| Formula | Symmetry | Case | Method | Volume [Å³/atom] | observed |
|---|---|---|---|---|---|
| Mg3Sb2 | P-3m1 | -1.5% uniaxial strain along [11-20] | r²SCAN | 26.0 | unstrained Mg3Sb2 (P-3m1): volume 26.18 Å³/atom (diffraction) |